Simulation summary

We ran r2SCAN+rVV10 on ZrTi$_{2}$V$_{2}$N$_{5}$(110) (I4/mmm) (4.2-Å-thick slab) and found that its computed band gap is 0.0 eV. When Bi$_{\mathrm{Se}}$ in GeSe$_{2}$ (I$\bar{4}$2d) (1 in every 32 substituted) is calculated with HSE06, the computed widest gap near the Fermi level is 1.292 eV, the computed gap between filled and empty levels is 1.292 eV, the net spin moment of the cell is 1 μB and the largest spin moment on one atom is 0.360 μB. Measurements on undoped GeSe2 (P21/c) find a band gap of 2.74 eV (at an unstated temperature). When Li$_{\mathrm{Sn}}$ in 2H-SnS$_{2}$ (dopant: Li, 11.1%) is calculated with LDA (remark: doubtful), the net spin moment of the cell is 0.007 μB and the largest spin moment on one atom is 0.000 μB. When Fe$_{3}$Co$_{2}$Pt$_{4}$Ni(110) (Pmm2) (8.6-Å-thick slab) is calculated with r2SCAN, the net magnetic moment is 1.6 μB per atom. When KNaPuCl$_{6}$ (Cm) is calculated with TASK, the largest spin moment on one atom is 4.418 μB. We ran SG4 on Mg2AlGa3O8 (R-3m) and found that its longitudinal speed of sound in a polycrystal is 7.754 km/s, its transverse speed of sound in a polycrystal is 4.128 km/s and its elastic Debye temperature is 633.3 K. When a two-dimensional (2D) nanosheet of NiSe (R$\bar{3}$m) (1L) is calculated with PBEsol+DMFT, the largest lasting moment of a d shell in the paramagnet is 0.116 μB, the largest instantaneous moment of a d shell is 1.076 μB and the mass enhancement of the quasiparticles is 1.338. When ordered Cd$_{0.25}$Zn$_{0.75}$S$_{0.75}$Se$_{0.25}$(010) (Cm) (3.9-Å-thick slab) is calculated with PBEsol, the electron affinity is 3.4 eV. When AgCuHgSnTe$_{4}$ (I$\bar{4}$) is calculated with r2SCAN, the lattice constant a is 6.408 Å and the lattice constant c is 12.50 Å. When Zr$_{\mathrm{Pd}}$ in L12 PdCu$_{3}$ (1 in every 8 substituted) is calculated with HSE06, the substitution energy is 1.0 eV. When Cd$_{\mathrm{Au}}$ in NbAu$_{2}$ (P6/mmm) (1 in every 18 substituted) is calculated with r2SCAN+rVV10, the substitution energy is 0.6 eV. When S$_{\mathrm{O}}$ (next to 2 Ir and 1 Mg) in MgIrO$_{4}$ (Pnc2) (1 in every 16 substituted) is calculated with HSE06 (remark: doubtful: the cells may be in different spin or electronic states, so their differences needn't come from the stated change), the density of states within about 0.4 eV of the Fermi level is 0.296 states/eV per atom.